[DFT (r2SCAN)] Al2Mn6MoTi3 (P3m1), (11-22)-oriented surface: surface energy per unit area = 2.0 J/m^2
[r2SCAN+rVV10] Cd3Pr2Sb4 (P6_3mc): V/N = 31 Å^3/atom
[r2SCAN+rVV10] SnMo3SiN5 (P1): V/N = 13 Å^3/atom
[DFT (r2SCAN)] Y2Ge3N4 (Imm2): formation enthalpy = -0.6 eV per atom
[r2SCAN+rVV10] NiSO3·5H2O (P1): V/N = 8 Å^3/atom
[DFT (r2SCAN)] Al2MgO4 (Pmn2_1): V/N = 12 Å^3/atom [experiment: Al2MgO4 (Fd-3m): volume 9.45 Å³/atom (diffraction)]
[DFT (r2SCAN)] Mn3NbC (P4/nmm): formation enthalpy = -0.2 eV per atom
[DFT (r2SCAN)] Rh3Co2Fe (Cmmm): net spin moment = 1.8 μB per atom
[DFT (r2SCAN)] TaRh3Si (P63/mmc): mass density = 11.31 g/cm^3, energy relative to competing phases = 279 meV atom⁻¹, atomisation energy per atom = 6.28 eV per atom, Fermi-level density of states = 0.23 per eV per atom
[r2SCAN+rVV10] GaInGeTe (Pmma): net spin moment = 0.0 μB per atom
[DFT (r2SCAN)] InFe2Th2 (I4/mmm): net spin moment = 0.9 μB per atom
[DFT (r2SCAN)] Ru2CrScBa4O12 (P4/mmm): mass density = 6.63 g/cm^3, energy relative to competing phases = 27 meV atom⁻¹, atomisation energy per atom = 5.68 eV per atom
[r2SCAN+U] Ge2MoO6 (I41md): mass density = 6.18 g/cm^3, energy relative to competing phases = 41 meV atom⁻¹
[r2SCAN+U] Co2CuO4 (I4_1/amd): V/N = 9 Å^3/atom
[DFT (r2SCAN)] Co2CN3 (P-4m2): formation enthalpy = 0.1 eV per atom
[DFT (r2SCAN)] Ta3B (P-3m1): formation enthalpy = -0.2 eV per atom